Simulation summary

Calculations on AgBiW2O8 (silver bismuth tungstate) in #12 with PBEsol yield an a of 10.21 angstrom, a cell length b of 11.11 angstrom and a lattice constant c of 7.237 angstrom. Calculations on N incorporated on the O sublattice (site 5 of 5) in MgZrTiO5 in #36 (doped with 5% nitrogen) with HSE06 yield a calculated widest DOS gap near the Fermi level EF of 2.422 eV, a calculated occupied-unoccupied gap of 2.422 eV, a net magnetic moment of the simulation cell (spin only) of 1 μ_B and a maximum atom-resolved spin moment of 0.668 μ_B. With r²SCAN, we obtain for BaMg2TeS2 in #71 a calculated E_gap of 1.59 eV. Calculations on a (0001) slab of In2Te in #164 (thickness t = 22.1 Å) with r2SCAN+SOC yield a N(E) within ~0.2 eV of EF of 0.313 states/eV per atom. Calculations on rutile stannic oxide in #136 with GW (G₀W₀@PBEsol) yield a calculated E_gap of 2.69 eV. As measured, SnO2 (P42/mnm) has a band gap of 3.8 eV (rutile, powder, UV-vis-NIR diffuse reflectance). With r²SCAN, we obtain for the (001) surface of VTaO4 in P21/c (5.0 Å film) a magnetization M of 0.33 μB/atom. Calculations on a (10-10) slab of Hf2V3Fe in #194 (thickness t = 4.4 Å) with HSE06 yield a calculated E_gap of 0.00 eV. With PBEsol, we obtain for a (10-11) slab of MgAg3Ga3 in #166 (thickness t = 12.6 Å) (remark: doubtful) a N(E) within ~0.2 eV of EF of 0.273 states/eV per atom. Calculations on D88 pentatitanium trisilicide with r²SCAN yield an a of 7.446 angstrom and a lattice constant c of 5.110 angstrom. Experiment gives it a = 7.465, c = 5.162 Å (diffraction). With HSE06, we obtain for an atomically thin sheet of MnSeTe in #156 (3L) a calculated E_gap of 0.00 eV. With SevenNet-l3i5 (machine-learned potential), we obtain for LuNiPb in #189 an atomic volume of 20.3 A^3/atom. With r2SCAN+rVV10, we obtain for Ni incorporated on the Ru sublattice in YRu2GeP in #107 (1/10 substitution) an energy of substitution of 0.46 eV. Calculations on a neutral Ti interstitial in MgTi4O8 in I-4m2 (26-atom cell, from the pure elements) with SevenNet-l3i5 (machine-learned potential) yield a ΔEf of -1.06 eV. Calculations on Cl incorporated on the O sublattice (site 2 of 8) in MgNb3O8 in #8 (doped with 6.25% chlorine) with PBEsol yield a N(E) within ~0.4 eV of EF of 0.415 states/eV per atom. Calculations on RaAs2O6 in #162 with r²SCAN yield an atomic volume of 14.0 A^3/atom. With PBEsol, we obtain for a (010)-oriented film of CaZr5N6 (around 15 Å thick, {110} surface in the parent cubic setting, substitutional As on the outermost N sites) an E_vac − EF of 4.52 eV. Calculations on a (0 0 1) slab of Ta5Ru6Pt in #71 (thickness t = 6.3 Å) with r2SCAN+SOC yield a N(E) within ~0.2 eV of EF of 0.837 states/eV per atom. With LDA, we obtain for Ti2VCN2 in #107 a N(E) within ~0.4 eV of EF of 0.479 states/eV per atom. Calculations on a (11-20)-oriented film of Au2InSn (~8 Å thick, indexed on the ordered crystal's axes) with LDA yield a N(E) within ~0.2 eV of EF of 0.395 states/eV per atom. With r²SCAN, we obtain for a neutral Nb-site vacancy in SrTi2Nb2O6 in #123 (supercell of 33 atoms) a calculated occupied-unoccupied gap of 0.000 eV. Calculations on a (11-20) slab of KInSbH in #160 (thickness t = 6.8 Å) with PBEsol yield a calculated lowest direct bandgap of 0.660 eV. Calculations on Ta substituting for Zr in ZrTiVN3 in P3m1 (1 in 4) with rSCAN (remark: doubtful: the cells may differ in a second way, such as a distortion that only some of them made, so their differences needn't come from the stated change) yield a N(E) within ~0.4 eV of EF of 0.452 states/eV per atom. Calculations on Cr incorporated on the Ti sublattice in 1T-titanium(IV) sulfide (1/9 substitution) with PBEsol+DMFT yield a largest screened d-shell local moment in the paramagnetic phase of 2.908 μ_B and a largest equal-time local magnetic moment of any d shell of 3.179 μ_B. Calculations on a (0 0 1) slab of NiAuSn4 in #14 (thickness t = 9.9 Å) with PBEsol yield an E_vac − EF of 4.34 eV. With r²SCAN, we obtain for Y2RhAl4Ge2 in #139 an E_form of -0.84 eV per atom. Calculations on Ti incorporated on the Al sublattice (next to 6 Al and 8 Ru) in Ru2Al3 in #139 (1/15 substitution) with PBEsol yield an a of 3.073 angstrom, a lattice constant c of 14.34 angstrom, a mean dopant–neighbour distance over the 14 closest atoms of 2.792 angstrom and an atomic volume change ΔΩ/Ω0 of 0.609 %. With PBEsol+DMFT, we obtain for a neutral Te-site vacancy (site 4 of 4) in MoVTe4 in #164 (supercell of 36 atoms) a largest screened d-shell local moment in the paramagnetic phase of 0.762 μ_B and a largest equal-time local magnetic moment of any d shell of 1.988 μ_B. Calculations on Sc3ZrO6 in #11 with r²SCAN yield a Debye temperature from elastic wave velocities of 662.8 K. With optB86b-vdW, we obtain for Nb6MoRu in I4/mmm a N(E) within ~0.4 eV of EF of 0.738 states/eV per atom. With WC, we obtain for Al incorporated on the Ni sublattice (site 2 of 3) in MnFe5PdNi3 in #99 (doped with 16.7% aluminum) a N(E) within ~0.4 eV of EF of 0.906 states/eV per atom, a spin polarization near the Fermi level of -36.06 %, a net magnetic moment of the simulation cell (spin only) of 36.55 μ_B and a maximum atom-resolved spin moment of 3.012 μ_B. Calculations on a neutral Ge-on-Cr antisite in CrGeO4 in I41md (36-atom cell) with PBEsol yield a N(E) within ~0.4 eV of EF of 0.202 states/eV per atom, a spin polarization near the Fermi level of 99.83 %, a net magnetic moment of the simulation cell (spin only) of 10 μ_B and a maximum atom-resolved spin moment of 1.781 μ_B. With HSE06, we obtain for the (11-20) surface of Cr3N in P6322 (6.9 Å film) (remark: doubtful: it includes the strain energy of another functional's geometry) a surface energy σ of 2.75 J/m².